A neutral N vacancy (V_N) in Ca4In2N (space group I41/amd, no. 141) (pure-element reservoirs, 28-atom supercell) was studied in DFT (LDA) (remark: doubtful: it includes the strain energy of another functional's geometry), where its defect formation energy equals 3.99 eV.
the PtGe2(010) surface (space group Pnnm, no. 58) (thickness t = 15.5 Å) was studied in optB88-vdW, where its DOS within ~0.2 eV of EF equals 0.511 states/eV per atom.
Within HSE06@PBE, an ultrathin sheet of ordered GaTe0.5Se0.5 (space group P63mc, no. 186) (3 monolayers) (remark: doubtful) is found to have an electron affinity χ of 3.60 eV.
Within HSE06@PBE, ordered AlP0.25Sb0.75 (space group Cm, no. 8) is found to have a calculated VBM–CBM gap of 1.25 eV.
Within hybrid DFT (HSE06), the MgGeO3(100) surface (space group C2/m, no. 12) (thickness t = 12.4 Å) is found to have a calculated direct gap Eg,dir of 4.843 eV. Experimentally, bulk MgGeO3 (Pbca) has an optical gap of 5.68 eV (polycrystal, 295 K, diffuse reflectance).
A neutral Sn-on-Cd antisite defect (Sn_Cd) in In2CdSnO4 (space group Pmm2, no. 25) (32 atoms/cell) was studied in DFT-PBEsol, where its mean radial shift ⟨Δr⟩ of the defect's first neighbours (negative if inward) equals -0.208 Å and its largest atomic shift in the host crystal equals 0.352 Å.
Within DFT-PBEsol, In3AsP2 (space group Cmc21) is found to have a calculated VBM–CBM gap of 0.31 eV.
Within PBE+D3(BJ), the rocksalt AlN(110) surface (thickness t = 7.2 Å) is found to have an ionisation energy of 4.49 eV. When AlN (P63mc) is measured, the ionisation energy is 9.5 eV (air-exposed epitaxial film, unchanged after sputter and anneal, synchrotron ARUPS).
Within MACE-MPA-0 (machine-learned potential), a neutral Sc vacancy (V_Sc) in ScTaB4 (space group Pmmm, no. 47) (biaxial strain: -1.5%, strain plane: (001) ({10-10} in the hexagonal basis), cell size: 24 atoms, reference: pure elements) is found to have a defect formation energy of 4.18 eV.
Within DFT-PBEsol, a neutral Zn vacancy in MgZnSe2 (space group P3m1) (under -0.8% of biaxial strain in the (0001) plane, 36-atom cell) (remark: doubtful: the moment doesn't fit the electron count, so bands are partly filled on this k-mesh) is found to have a total spin magnetic moment of the cell of 0.746 μ_B and a highest spin magnetic moment among all atomic sites of 0.098 μ_B.
Within DFT-PBEsol, an Al-on-Si substitution (Al_Si) (site 1 of 2) in ordered Ge0.5Si2.5N4 (space group I-4, no. 82) (1 out of 10) is found to have a total spin magnetic moment of the cell of 0.999 μ_B and a highest spin magnetic moment among all atomic sites of 0.080 μ_B.
Within DFT (r2SCAN), the B3Sb2As(100) surface (space group Imm2, no. 44) (thickness t = 5.4 Å) is found to have an E_vac − EF of 5.39 eV.